Calculated properties

At the GGA-PBEsol level, antifluorite rubidium selenide shows a volume of 41.9 Å³/atom. Experiment gives it a volume of 42.97 Å³/atom (diffraction).
According to MACE-MPA-0 (machine-learned potential), RbAu3Se2 (space group P-3m1) has a volume of 31.7 Å³/atom. Measurements on RbAu3Se2 (P-3m1) find a volume of 28.17 Å³/atom (diffraction).
According to DFT-LDA, half-Heusler ScPdSb has a volume of 20.3 Å³/atom.
According to GGA-PBE, CuCoP (space group P-62m) has a lattice constant a of 6.283 Å, a lattice constant c of 3.022 Å, a density of 7.401 g/cm³ and a mean distance to the nearest neighbour of 2.295 Å.
According to GGA-PBEsol, FeCoB$_{2}$ (space group Pmn2$_{1}$) (+1.5% isotropic strain within the (010) plane) has a density of states within about 0.2 eV of the Fermi level of 0.661 states/eV per atom, a spin polarisation near the Fermi level of -75.92 %, a largest spin moment on one atom of 1.097 μB, an energy relative to the unstrained cell of 4.670 meV/atom and a mean in-plane stress, positive in tension of 6.634 GPa.
At the PET-OMat-S (machine-learned potential) level, AgLaO$_{2}$ (space group R$\bar{3}$m) shows a volume of 19.7 Å³/atom.
At the MACE-MPA-0 (machine-learned potential) level, ordered Ge$_{0.2}$Si$_{0.8}$C (space group P3m1) shows a lowest optical phonon at the zone centre (negative if imaginary) of 122.5 cm⁻¹.
According to GGA-PBE, LaMg (space group Pm$\bar{3}$m) (same cell size and shape as LaHg) has a density of states within about 0.2 eV of the Fermi level of 1.003 states/eV per atom and a mean Fermi velocity of 3.634 10⁵ m/s.
At the GGA-PBE level, spinel GeFe$_{2}$O$_{4}$ (6 GPa) shows a volume of 10.4 Å³/atom. In experiments on GeFe2O4 (Fd-3m) at ambient pressure, the volume is 10.63 Å³/atom (diffraction).
According to PBE+D3(BJ), CuBiSCl2 (space group Cmcm) (-2% uniaxial strain along [100]) has a computed band gap of 0.80 eV. Experimentally, unstrained CuBiSCl2 (orthorhombic Cmcm) has a band gap of 1.25 eV (powder, UV-vis-NIR diffuse reflectance).
At the DFT-LDA level, BiTaO$_{2}$Se$_{2}$ (space group P3m1) shows a density of states within about 0.2 eV of the Fermi level of 0.747 states/eV per atom.
At the SevenNet-0 (machine-learned potential) level, ordered Mg$_{0.75}$Zn$_{0.25}$S (space group Pm$\bar{3}$m) shows a bulk modulus of 72 GPa.
According to DFT-LDA, an isolated sheet of ordered Hf$_{0.5}$Zr$_{0.5}$Se$_{2}$ (+1.5% uniaxial strain along the shortest lattice vector) has an ionization potential of 5.67 eV.
At the GGA-PBEsol level, PbGeSTe (space group R3m) shows a lowest optical phonon at the zone centre (negative if imaginary) of 61.76 cm⁻¹.
According to SevenNet-0 (machine-learned potential), TiAl$_{12}$ (space group Im$\bar{3}$) has a lowest optical phonon at the zone centre (negative if imaginary) of 108.3 cm⁻¹.
According to GGA-PBEsol, boron nitride (space group F$\bar{4}$3m) (-2.4% uniaxial deformation along [110]) has a computed band gap of 4.06 eV. As measured, unstrained BN (zincblende, F-43m) has a band gap of 6.4 eV (300 K).